First-principles data

ZrTi2AgN (P4/mmm), -1% uniaxial strain along [110] / hybrid DFT (HSE06) / density of states N(E) averaged over approximately EF ± 0.2 eV: 0.464 states/eV per atom / strain-induced change in total energy: 1.229 meV per atom / stress along the uniaxial loading direction (positive for tension): -2.720 GPa
NiO (nickel oxide) (R-3m), -2.25% uniaxial strain along [11-20], other dimensions held / DD-PBE0 / net magnetization: 0.00 μB/atom
Sr2ZnNAs (P21/m) / hybrid DFT (HSE06) / calculated energy band gap: 1.55 eV
As1 B2 P1 (I-42d), +1.6% biaxial strain in the (100) plane, other dimensions held / PET-OMAD-S (machine-learned potential) / strain-induced change in total energy: 6.969 meV per atom / mean in-plane normal stress in the tension-positive convention: 5.319 GPa
Ti2ZrZn (P4mm) / vdW-DF3-opt2 / density of states N(E) averaged over approximately EF ± 0.2 eV: 1.065 states/eV per atom / Fermi velocity averaged over the Fermi surface: 2.469 10⁵ m/s
Mo9 Nb1 W2 (Immm) / PET-OMAD-S (machine-learned potential) / arithmetic mean of the Voigt and Reuss shear moduli: 93.75 GPa / VRH Young's modulus: 250.7 GPa / max. Γ phonon freq. (computed cell): 256.8 cm^-1 / mixing enthalpy with respect to Immm NbMo3 and Immm WMo3: -3.495 meV per atom / Poisson's ratio (Hill): 0.337 / longitudinal sound velocity vl (polycrystalline): 5.691 km/s
Al1 Au1 Cu1 Hf1 (F-43m) / DFT (PBEsol) / elastic stiffness constant C44: 49.67 GPa / direction-averaged Drude plasma frequency: 5.443 eV / directionally averaged resistivity–mean free path product: 13.04 10⁻¹⁶ Ω m² / Poisson's ratio (Hill): 0.405 / longitudinal sound velocity vl (polycrystalline): 4.027 km/s / polycrystalline shear wave velocity: 1.607 km/s
Ag5 Zr1 (Cmmm), on the lattice of ZrPd5 / r²SCAN+rVV10 / density of states N(E) averaged over approximately EF ± 0.2 eV: 0.602 states/eV per atom
Al3 In2 La3 Mg1 Y3 (Imm2) / r²SCAN+SOC / calculated energy band gap: 0.00 eV
Ba1 Ca2 O4 Sr1 (P4/mmm) / AM05 / calculated energy band gap: 2.29 eV
ZnV2O4 (Fd-3m) / DFT-LDA (remark: not the ground state) / calculated energy band gap: 0.00 eV
Al7 Cu1 (Cmmm) / DFT (PBEsol) / electron-phonon resistivity at 300 K: 5.7 μΩ-cm
GeO2 (germanium dioxide) (I41/amd) / DFT (r2SCAN) / cell volume per atom: 10.4 Å^3/atom [expt.: GeO2 (P42/mnm): volume = 9.22 Å³/atom (diffraction)]
LaScMo10 (I4/mmm) / DFT (PBEsol) / longitudinal sound velocity vl (polycrystalline): 5.475 km/s / polycrystalline shear wave velocity: 2.917 km/s / θD from the mean sound velocity: 380.7 K
Al1 Pt1 (P3m1) / hybrid DFT (HSE06) / calculated energy band gap: 0.00 eV [expt.: Al1 Pt1 (cubic chiral B20 (FeSi type), P213): band gap = 0 eV (metallic, no gap)]
Al1 Co4 Ge1 In2 (Pmmm), +1.5% biaxial strain in the (001) plane / CHGNet 0.3.0 (machine-learned potential) (remark: without LO-TO splitting) / top zone-centre optical mode: 264 cm^-1
WF3 (tungsten trifluoride) (C2/m), +0.8% biaxial strain in the (001) plane / hybrid DFT (HSE06) / calculated energy band gap: 1.08 eV
ZnGeSe2 (P3m1) / vdW-DF3-opt1 / direction-averaged hole mass mh (harmonic mean): 0.542 m₀
ordered W1.5Mo0.5Ru (Cmmm) / hybrid DFT (HSE06) / calculated energy band gap: 0.00 eV
Ga1 In1 Se2 Te1 (Cm) / r²SCAN+D3(BJ) / cell length a: 6.974 Å / lattice constant b: 4.029 Å / c-axis lattice parameter: 19.97 Å / crystal density: 5.602 g cm⁻³ / mean nearest-neighbour distance: 2.557 Å / interaxial angle β in the conventional cell: 96.67 deg
Al2 Cu1 Pt1 (Fm-3m) / BLYP / density of states N(E) averaged over approximately EF ± 0.2 eV: 0.216 states/eV per atom / Fermi velocity averaged over the Fermi surface: 11.87 10⁵ m/s
Au4 Ca1 P2 (R-3m) / DFT-LDA (remark: doubtful: it includes the strain energy of another functional's geometry) / enthalpy of formation: -0.27 eV per atom
PtCu5 (P4/mmm) / SG4 / calculated energy band gap: 0.00 eV
Ca2MgN2 (C2/m), +1% biaxial strain in the (001) plane / MACE-MPA-0 (machine-learned potential) / strain-induced change in total energy: 1.419 meV per atom / mean in-plane normal stress in the tension-positive convention: 1.291 GPa